DFT results

CdNaI$_3$ (space group R-3, no. 148), +2% biaxial strain in the (0001) plane; RS-DDH; computed band-gap energy: 3.70 eV
Nb$_2$MoSe$_3$Te$_3$ (space group P3m1, no. 156); vdW-DF-cx; computed band-gap energy: 0.00 eV
C$_{28}$H$_{20}$F$_4$N$_6$ (space group P2$_1$/m, no. 11), at 1.5 GPa; rVV10 (remark: doubtful: the gap is so narrow that the bands may be crossed or inverted); computed band-gap energy: 0.05 eV [measured: C28H20F4N6 (P21/m) at ambient pressure: optical gap 0.81 eV (optical charge-transfer band)]
BiTiF6 (space group R-3), +1.5% uniaxial strain along [0001], other dimensions held; r²SCAN; computed band-gap energy: 0.00 eV